Experiment gives MgSO4 (Pnma) a volume of 11.39 Å³/atom (300 K, diffraction). Within PBEsol, MgSO₄ (I-4) is found to have a volume of 17.4 Å³ per atom.